{"formula": "rhombohedral GaSSbTe₂", "sg": "#160", "xc": "PET-OMat-S (machine-learned potential)", "remark": "without LO-TO splitting", "highest-frequency Γ mode without LO–TO splitting [cm-1]": 258}
{"formula": "tetragonal CrN₂Ti", "sg": "#123", "xc": "PET-OMat-S (machine-learned potential)", "remark": "without LO-TO splitting", "highest-frequency Γ mode without LO–TO splitting [cm-1]": 507}
{"formula": "3R-MoS₂", "case": "ε_biax = +1.5% in the (0001) plane, all other strains zero", "measured": "unstrained MoS2 (P63/mmc): highest zone-centre phonon 470 cm⁻¹ (300 K, infrared reflectivity)", "xc": "LDA", "remark": "without LO-TO splitting", "highest-frequency Γ mode without LO–TO splitting [cm-1]": 462}
{"formula": "trigonal ordered In₀.₂₅Ga₀.₇₅Se₀.₅S₀.₅", "sg": "#156", "xc": "PET-OMAD-S+D3(BJ) (machine-learned potential)", "remark": "without LO-TO splitting", "highest-frequency Γ mode without LO–TO splitting [cm-1]": 328}
{"formula": "trigonal AlAs₃Ga₂", "sg": "#156", "xc": "PBEsol", "remark": "without LO-TO splitting", "highest-frequency Γ mode without LO–TO splitting [cm-1]": 363}
{"formula": "orthorhombic Hf₂O₈TaZr", "sg": "#25", "xc": "MACE-MPA-0 (machine-learned potential)", "remark": "without LO-TO splitting", "highest-frequency Γ mode without LO–TO splitting [cm-1]": 680}
{"formula": "HfTiB4", "sg": "P6/mmm", "case": "+3.6% uniaxial strain along [0001]", "xc": "r2SCAN", "remark": "without LO-TO splitting", "highest-frequency Γ mode without LO–TO splitting [cm-1]": 881}
{"formula": "tetragonal BaLi₂Se₂", "sg": "#139", "xc": "WC", "remark": "without LO-TO splitting", "highest-frequency Γ mode without LO–TO splitting [cm-1]": 417}
{"formula": "rhombohedral AlInO₃", "sg": "#167", "xc": "PBE", "remark": "without LO-TO splitting", "highest-frequency Γ mode without LO–TO splitting [cm-1]": 680}
{"formula": "Fe2Co3Pt3", "sg": "P-4m2", "xc": "SevenNet-0 (machine-learned potential)", "remark": "without LO-TO splitting", "highest-frequency Γ mode without LO–TO splitting [cm-1]": 188}
{"formula": "Pb2HfTiO6", "sg": "Pmm2", "xc": "PBEsol", "remark": "without LO-TO splitting", "highest-frequency Γ mode without LO–TO splitting [cm-1]": 725}
{"formula": "hexagonal CrNbSe₄", "sg": "#187", "xc": "LDA", "remark": "doubtful; without LO-TO splitting", "highest-frequency Γ mode without LO–TO splitting [cm-1]": 362}
{"formula": "monoclinic ordered Sn₀.₅Ge₁.₅SiN₄", "sg": "#6", "xc": "MACE-MPA-0 (machine-learned potential)", "remark": "without LO-TO splitting", "highest-frequency Γ mode without LO–TO splitting [cm-1]": 912}
{"formula": "orthorhombic Si₂TaZr", "sg": "#25", "xc": "PET-OMAD-S (machine-learned potential)", "remark": "doubtful: it relaxed to a cell whose proportions differ from the given one's by over 8%; without LO-TO splitting", "highest-frequency Γ mode without LO–TO splitting [cm-1]": 410}
{"formula": "orthorhombic Cu₂GeMn₂Sb", "sg": "#25", "xc": "PET-OMat-S (machine-learned potential)", "remark": "without LO-TO splitting", "highest-frequency Γ mode without LO–TO splitting [cm-1]": 228}
{"formula": "trigonal ordered CdS₀.₅Te₀.₅", "sg": "#156", "case": "ε_biax = +3% in the (0001) plane, all other strains zero", "xc": "r2SCAN", "remark": "without LO-TO splitting", "highest-frequency Γ mode without LO–TO splitting [cm-1]": 240}
{"formula": "chalcopyrite InLiTe₂", "sg": "#122", "case": "ε_biax = +4.5% in the (001) plane, all other strains zero", "xc": "SevenNet-l3i5 (machine-learned potential)", "remark": "without LO-TO splitting", "highest-frequency Γ mode without LO–TO splitting [cm-1]": 258}
{"formula": "RbZn2BO3Br2", "sg": "R32", "xc": "SevenNet-0 (machine-learned potential)", "remark": "without LO-TO splitting", "highest-frequency Γ mode without LO–TO splitting [cm-1]": 1211}
{"formula": "trigonal BeTe₄Zn₃", "sg": "#156", "xc": "r2SCAN", "remark": "without LO-TO splitting", "highest-frequency Γ mode without LO–TO splitting [cm-1]": 461}
{"formula": "CrMoN2", "sg": "P-3m1", "xc": "SevenNet-l3i5 (machine-learned potential)", "remark": "without LO-TO splitting", "highest-frequency Γ mode without LO–TO splitting [cm-1]": 641}
{"formula": "trigonal ordered Cd₀.₅Zn₀.₅Te", "sg": "#156", "case": "biaxially strained by +1% in the (0001) plane", "xc": "bond-order (force field)", "remark": "without LO-TO splitting", "highest-frequency Γ mode without LO–TO splitting [cm-1]": 223}
{"formula": "CuPtSb", "sg": "F-43m", "xc": "r2SCAN", "remark": "without LO-TO splitting", "highest-frequency Γ mode without LO–TO splitting [cm-1]": 175}
{"formula": "hexagonal GaSnSr", "sg": "#194", "xc": "MACE-MPA-0 (machine-learned potential)", "remark": "without LO-TO splitting", "highest-frequency Γ mode without LO–TO splitting [cm-1]": 180}
{"formula": "cubic BeTi", "sg": "#221", "xc": "PBEsol", "remark": "without LO-TO splitting", "highest-frequency Γ mode without LO–TO splitting [cm-1]": 489}